First-principles data

r2SCAN+rVV10 predicts that LiLu2Te3 in Immm, orthorhombic has a calculated density of 7.59 g/cm³, a ΔE vs. competing phases of 17 meV atom⁻¹, a crystal binding energy relative to isolated atoms of 4.43 eV per atom and a D(E_F) of 0.32 per eV per atom.
r²SCAN gives Cu3In2GaSe6 in C2, monoclinic a calculated density of 5.65 g/cm³, a ΔE vs. competing phases of 4 meV atom⁻¹ and a crystal binding energy relative to isolated atoms of 3.43 eV per atom.
r2SCAN+rVV10 predicts that the (021) surface of PbGa2Te4 in Cccm has a surface energy γ of 0.3 J/m².
Experimentally, Fe3Ge (P63/mmc) has a volume of 12.21 Å³/atom (diffraction). r²SCAN predicts that D019 Fe3Ge in P63/mmc, hexagonal has a cell volume per atom of 12 A^3/atom.
HSE gives Y2CuGe4O12 in P-1 (remark: the magnetic order is undecided) a maximum on-site magnetic moment of 0.78 Bohr magnetons, a magnetic polarization J of 0.05 T and a FM stabilisation energy against the most favourable competing order of 0.0 meV per magnetic atom.
r2SCANh gives LiZnAsO4·H2O in Pna21 a calculated energy gap of 5.0 eV.
Experimentally, MgSe (phase not stated) has a formation enthalpy of -65.2 kcal/mol (298 K). r2SCAN+rVV10 gives zinc blende magnesium selenide a formation energy per atom of -1.4 eV per atom.
HSE predicts that HgGa4P4Se in Cm, monoclinic has a formation energy per atom of -0.5 eV per atom.